Calculated properties

crystal  space group  expt.  theory  atomic volume [Å³ per atom]
Cs3RbAs4O8  Pm, No. 6  -  PBE+D3(BJ)  21
MoSTe  R3m  -  DFT-LDA  20
CdGa4As4S  R3m, No. 160  -  DFT (PBEsol)  23
B1 sodium hydride  -  volume 14.53 Å³/atom (diffraction)  revPBE  15
Zn3CdSe4  P-43m  -  PBE+D3(BJ)  24
ordered Al0.75Ga0.25As  P-43m, No. 215  -  DFT (PBEsol)  23
NbWS3Se  Cm, No. 8  -  PBE+D3(BJ)  18
Mo6AlPt  Pm-3  -  DFT (PBE)  16
iron nickel oxide (Fe3NiO4)  Pm-3m, No. 221  -  DFT (PBE)  10
ordered W0.5Mo0.5  Cmmm, No. 65  -  CHGNet 0.3.0 (machine-learned potential)  16
ordered InAs0.5P0.5  P-4m2, No. 115  -  DFT (PBE)  28
strontium aluminum indium sulfide (Sr2AlIn3S8)  Pm, No. 6  -  DFT (PBE)  26